{"compound": "MgBi₂S₄", "space_group": "R-3m, rhombohedral", "method": "HSE06+D3", "calculated band gap [eV]": 1.63}
{"compound": "PbSiN₂", "space_group": "Pna2₁, orthorhombic", "method": "r2SCAN", "calculated band gap [eV]": 1.71}
{"compound": "P4S5", "space_group": "P21/m", "method": "r2SCAN+rVV10", "calculated band gap [eV]": 2.48}
{"compound": "MgNa₅GeSb", "space_group": "P-6m2, hexagonal", "method": "HSE06 with spin-orbit coupling", "calculated band gap [eV]": 0.11}
{"compound": "cubic perovskite MgCsF₃", "method": "HSE06", "calculated band gap [eV]": 9.01}
{"compound": "CoSr₂H₅", "space_group": "P4/nmm, tetragonal", "method": "HSE06", "calculated band gap [eV]": 1.04}
{"compound": "RbAgBi2Se4", "space_group": "R-3m", "method": "HSE06", "calculated band gap [eV]": 1.10}
{"compound": "FeCsSeS", "space_group": "C2/m, monoclinic", "method": "HSE06", "calculated band gap [eV]": 2.33}
{"compound": "Rb2AuBr", "space_group": "Fm-3m", "method": "r2SCAN+rVV10", "calculated band gap [eV]": 3.48}
{"compound": "AgBe2AlTe4", "space_group": "I-4", "method": "HSE06", "calculated band gap [eV]": 2.32}
{"compound": "half-Heusler BiRhHf", "method": "HSE06", "calculated band gap [eV]": 0.81}
{"compound": "Os₇Zr₆Si₅", "space_group": "Imm2, orthorhombic", "method": "PBE", "calculated band gap [eV]": 0.00}
{"compound": "Bi₄GeS₇", "space_group": "P-3m1, trigonal", "method": "r2SCAN+D4", "calculated band gap [eV]": 1.03}
{"compound": "NaSbSe₂", "space_group": "P4₁22, tetragonal", "method": "HSE06 with spin-orbit coupling", "calculated band gap [eV]": 0.97, "observed": "NaSbSe2 (Fm-3m): band gap 1.3 eV (298 K, approximate)"}
{"compound": "ordered Rb₀.₅K₀.₅PO₃", "space_group": "C2, monoclinic", "method": "r2SCAN", "calculated band gap [eV]": 5.98}
{"compound": "Pa₂SrO₆", "space_group": "Immm, orthorhombic", "method": "an optimally tuned hybrid with spin-orbit coupling", "calculated band gap [eV]": 4.80}
{"compound": "InBi₂Te₃Cl₃", "space_group": "Cm, monoclinic", "method": "HSE06", "calculated band gap [eV]": 2.43}
{"compound": "BaHgO2", "space_group": "P63/mmc", "method": "r2SCANh", "calculated band gap [eV]": 3.66}
{"compound": "Li₂C₂O₄", "space_group": "Pnnm, orthorhombic", "method": "HSE06", "calculated band gap [eV]": 5.76}
{"compound": "gamma-bromoform (CHBr₃)", "method": "HSE06", "calculated band gap [eV]": 4.83}
{"compound": "Bi3O3(OH)F2", "space_group": "P1", "method": "HSE06", "calculated band gap [eV]": 4.27}
{"compound": "ZrSc₂As₂Se₂", "space_group": "P2₁/c, monoclinic", "method": "r2SCAN+rVV10", "calculated band gap [eV]": 0.00}
{"compound": "In2SiH2Te2", "space_group": "Imm2", "method": "HSE06", "calculated band gap [eV]": 2.00}
{"compound": "cubic ZnO₂", "method": "HSE06", "calculated band gap [eV]": 4.47, "observed": "ZnO2 (Pa-3): band gap 4.5 eV (nanostructure, optical measurement)"}
{"compound": "Ni₃Co₅", "space_group": "P4/mmm, tetragonal", "method": "r2SCAN", "calculated band gap [eV]": 0.00}
{"compound": "CsAlC₂N₄", "space_group": "I-42d, tetragonal", "method": "r2SCAN+rVV10", "calculated band gap [eV]": 4.05}
{"compound": "MgRb₂SiS₄", "space_group": "C2, monoclinic", "method": "HSE06", "calculated band gap [eV]": 4.32}
{"compound": "ThTiO4", "space_group": "I41/a", "method": "DD-RSH-CAM with spin-orbit coupling", "calculated band gap [eV]": 6.74}
{"compound": "Ti₃Ca₂O₈", "space_group": "C2/m, monoclinic", "method": "HSE06", "calculated band gap [eV]": 4.42}
{"compound": "ordered Mg₀.₅Zn₀.₅S", "space_group": "Pmc2₁, orthorhombic", "method": "HSE06", "calculated band gap [eV]": 3.90}
{"compound": "Ag₂Se", "space_group": "P42₁2, tetragonal", "method": "HSE06", "calculated band gap [eV]": 0.70, "observed": "Ag2Se (β): band gap 0.07 eV"}
{"compound": "Cd₂GeSe₄", "space_group": "I-42m, tetragonal", "method": "GW (G0W0@r2SCAN)", "calculated band gap [eV]": 2.70}